At the LAK level, galenobismutite (PbBi₂S₄) (remark: it relaxed far from the starting structure) shows a volume per atom of 28.2 Å³ per atom. In the lab, it shows a volume of 25.03 Å³/atom (diffraction).

At the HSE level, AlB2-type CrB₂ (space group P6/mmm) shows a magnetic moment of 0.77 μB/atom.

According to PBE0, B6 Gd1 (space group Pm3̄m) has an E_form of -0.45 eV atom⁻¹.

At the optB86b-vdW level, β-NaBH₄ (space group P4₂/nmc) shows a theoretical band-gap energy of 6.30 eV.

According to revPBE+D3, InSb-I has a theoretical band-gap energy of 0.00 eV. In experiments on it, the band gap is 0.18 eV (sphalerite, at Γ).

According to PBEsol+U, on the crystal relaxed again in that, with a U of 3.32 eV on Co, rock-salt CoO (space group Fm3̄m) has a highest zone-center phonon frequency with LO-TO splitting of 530 cm^-1 and a zone-centre longitudinal optic mode frequency of 530 cm^-1. Experiment gives it a zone-centre LO phonon of 552 cm⁻¹ (rock-salt, 298 K, IR reflectance).

According to r²SCAN, c-Si has a highest zone-center phonon frequency with LO-TO splitting of 519 cm^-1. As measured, it has a zone-centre LO phonon of 15.53 THz (degenerate LO and TO at zone centre).

According to vdW-DF-cx, Th3P4-type La₃Te₄ has a longitudinal wave velocity v_l of 3.71 km s⁻¹, a v_T of 2.02 km s⁻¹ and a θ_D of 213 K. When it is measured, the Debye temperature is 205 K (calorimetric, low-temperature heat capacity).